Within r2SCAN, Sc4TiN5 [No. 139] is found to have a computed band gap of 0.00 eV. Within HSE06, Ag2HfS3 [No. 64] is found to have a computed band gap of 1.96 eV. Within r2SCAN+D4, Bi3SeS2 [No. 164] is found to have a computed band gap of 0.00 eV. Within HSE06, In2GeTe [No. 122] is found to have a computed band gap of 0.50 eV. Within r2SCAN, Sc6MnAs2 [P-62m] is found to have a computed band gap of 0.00 eV. Within r2SCAN+rVV10, Mg3Al2Se6 [No. 146] is found to have a computed band gap of 2.74 eV. LaNiO2(O2) [No. 14] was studied in r2SCAN, where its computed band gap equals 0.85 eV. Within r2SCAN, Cr4Al [No. 87] is found to have a computed band gap of 0.24 eV. Within HSE06, lithium aluminum selenide (LiAlSe2) [No. 33] is found to have a computed band gap of 4.17 eV. When it is measured, the band gap is 3.6 eV (powder, optical band gap). Within HSE06, BiInSeS2 [No. 11] is found to have a computed band gap of 1.80 eV. Within HSE06, Tl2ZrSe3 [P21/m] is found to have a computed band gap of 1.01 eV. sodium monouranate (Na2UO4) [No. 56] was studied in r2SCANh, where its computed band gap equals 3.37 eV. B20 ruthenium monosilicide was studied in QSGW, where its computed band gap equals 0.41 eV. As measured, it has a band gap of 0.31 eV (activated resistivity). ZrTi2H4 [No. 88] was studied in r2SCAN, where its computed band gap equals 0.00 eV. K2Cu(CO3)2 [No. 43] was studied in r2SCAN+U, where its computed band gap equals 2.14 eV. BaZrTe3 [Pnma] was studied in HSE06, where its computed band gap equals 0.29 eV.